{"compound": "MgSO4", "space_group": "F-43m, No. 216", "measured": "MgSO4 (Pnma): volume = 11.35 Å³/atom (293 K, diffraction)", "method": "r2SCAN", "average volume per atom [Å³/atom]": 19.6}
{"compound": "BiScK2Te4", "space_group": "P2/m, No. 10", "system": "substitutional Sn impurity at the Bi site (SnBi), 1 in 4", "method": "mBEEF", "highest spin moment of any atom [μB]": 0.169}
{"compound": "Ni2Nb(001) surface", "space_group": "I4/mmm, No. 139", "system": "11.7 Å film", "method": "WC", "remark": "doubtful: it includes the strain energy of another functional's geometry", "surface formation energy [J/m2]": 2.65}
{"compound": "Ga3Zn6Sr2(10-10) surface", "space_group": "P-62m, No. 189", "system": "6.7 Å film", "method": "BEEF-vdW", "WF [eV]": 3.57}
{"compound": "IrWO4", "space_group": "Cmmm, No. 65", "system": "substitutional Cr impurity at the W site (CrW), 1 in 4", "method": "PBEsol", "density of states N(E) averaged over approximately E_F ± 0.4 eV [states/eV per atom]": 0.356, "spin polarization around the Fermi energy [%]": 11.11, "net spin magnetic moment per cell [μB]": 1.632, "highest spin moment of any atom [μB]": 2.327}
{"compound": "ordered Hf0.5Zr0.5As0.5P0.5", "space_group": "P-6m2, No. 187", "method": "HSE06", "density of states N(E) averaged over approximately E_F ± 0.4 eV [states/eV per atom]": 0.234}
{"compound": "Co3MnB2", "space_group": "Fmm2, No. 42", "method": "PBEsol+DMFT", "largest long-lived d-shell local moment in the paramagnetic state [μB]": 2.271, "maximum short-time (τ = 0) d-shell moment [μB]": 2.811}
{"compound": "Ga2VZr6", "system": "(10-10) surface slab, about 13 Å thick (on the ordered crystal's own axes), with Sn for the outermost Ga", "method": "PBEsol", "WF [eV]": 3.89}
{"compound": "Li2O(100) surface", "space_group": "P42/mnm, No. 136", "system": "10.7 Å film", "measured": "bulk Li2O (Fm-3m): band gap = 8.0 eV", "method": "sX-LDA", "calculated band-gap energy [eV]": 3.33}
{"compound": "AlTi6As2", "space_group": "P-62m, No. 189", "system": "substitutional Cd impurity at the Al site (CdAl), 25% Cd", "method": "r2SCAN", "density of states N(E) averaged over approximately E_F ± 0.4 eV [states/eV per atom]": 0.650}
{"compound": "Al7La3Mg2", "space_group": "R-3m, No. 166", "system": "neutral missing La atom (VLa) (20-fold site), 48-atom cell", "method": "r²SCAN+SOC", "density of states N(E) averaged over approximately E_F ± 0.4 eV [states/eV per atom]": 0.377}
{"compound": "MnMgLi2F6", "space_group": "R3, No. 146", "system": "neutral Mn antisite on the Mg site (MnMg), 40-atom cell, from the pure elements", "method": "PBEsol", "energy of formation [eV]": 3.97}
{"compound": "InNa3P2O8", "space_group": "C2/m, No. 12", "system": "substitutional Sn impurity at the P site (SnP), 1 in 8", "method": "evGW0@r²SCAN", "remark": "doubtful", "calculated max. energy gap near E_F [eV]": 3.604}
{"compound": "ordered GaSe0.75S0.25", "space_group": "Cm, No. 8", "method": "rev-vdW-DF2", "average volume per atom [Å³/atom]": 24.1}
{"compound": "AgNiSe3(010) surface", "space_group": "C2/m, No. 12", "system": "11.6 Å film", "method": "BEEF-vdW", "remark": "doubtful: it includes the strain energy of another functional's geometry", "surface formation energy [J/m2]": 0.69}
{"compound": "face-centered cubic Ni", "system": "neutral native Ni interstitial (Ni(i)), 27-atom cell, from the pure elements", "method": "PBEsol", "remark": "doubtful: two programs disagree under PBEsol", "energy of formation [eV]": 5.91}